DFT results

Within r2SCAN, the (100) surface of Ta4WC5 (C2/m) (4.5 Å film) is found to have a work function of 4.37 eV. Within r2SCAN+D3(BJ), the (100) surface of Y4CS3 (I4/mmm) (8.1 Å film) is found to have a work function of 2.34 eV. Within HSE06, the (001) surface of Ag2Cu3Al (P2/m) (13.1 Å film) is found to have a work function of 4.64 eV. a (0001)-oriented D024 Pt3Ti surface (P63/mmc, hexagonal) (t_film = 15.7 Å) was studied in r2SCAN, where its work function equals 5.27 eV. When Pt3Ti (Pm-3m) is measured, the work function is 5.02 eV (single crystal, (111) face, ultraviolet photoelectron spectroscopy). Within r2SCAN, a neutral Te vacancy (site 3 of 3) in a sheet of Ta2Te3 (30-atom cell) is found to have a work function of 4.38 eV. Within HSE06, a sheet of rhombohedral NbS8Zr3 (R-3m, rhombohedral) (1 layer thick) is found to have a work function of 5.39 eV. A sheet of HfZrVS6 (Cm) (1 layer) was studied in LDA, where its work function equals 5.99 eV. Within HSE06, a (101)-oriented tetragonal Cu2PdSc2 surface (P4/mbm, tetragonal) (t_film = 12.3 Å) is found to have a work function of 3.17 eV. A neutral Sc vacancy in a sheet of ScTe3 (32-atom cell) was studied in HSE06 (remark: doubtful), where its work function equals 5.11 eV. Within HSE06, a (001) film of N3Sc2Zr (approx. thickness: 10 Å, orientation: {110} (parent cubic basis), substitution: Y for outermost Sc) is found to have a work function of 3.00 eV. a (10-10)-oriented hexagonal PtSnU surface (P-62m, hexagonal) (t_film = 6.3 Å) was studied in PBEsol+D3(BJ)-ATM, where its work function equals 3.39 eV. Within PBEsol, a (100)-oriented tetragonal LaP2Rh2 surface (I4/mmm, tetragonal) (t_film = 6.2 Å) is found to have a work function of 4.11 eV.